the Hubbard-I limit (on PBEsol, with multiplets scaled to measurement) gives EuSbO4 (P2/c, No. 13) a charge-transfer energy from the filled bands to the 4f shell of 3.45 eV and a valence of the lanthanide in the Hubbard-I limit of 3.
DFT-r2SCAN predicts that colquiriite-type CoCaLiF6 (element: Li) has an energy above rivals once emptied of Li of 26 meV per atom.
r²SCAN+U gives SnCrSbO6 (P4_2nm, No. 102) a formation energy of -1.99 eV/atom.
r²SCAN+rVV10 predicts that chalcopyrite InAuTe2 has a bulk modulus of 52 GPa.
DFT-PBE predicts that CoFeMg (Imma, No. 74) has a density of 5.64 g/cm³, an energy above competing phases of 69 meV/atom, a cohesive energy of 3.79 eV/atom and a states at Fermi level of 0.96 per eV per atom.
DFT-r2SCAN gives IrPtO4 (Cmmm, No. 65) a volume of 10.8 Å³/atom.
DFT-PBEsol predicts that Eu3PI3 (Cc, No. 9) has an energy to lift an f electron into the empty bands, in the Hubbard-I limit of 2.0 eV.
r²SCAN+U predicts that FeNiAgF6 (P4/nmm, No. 129) has a volume of 13.4 Å³/atom.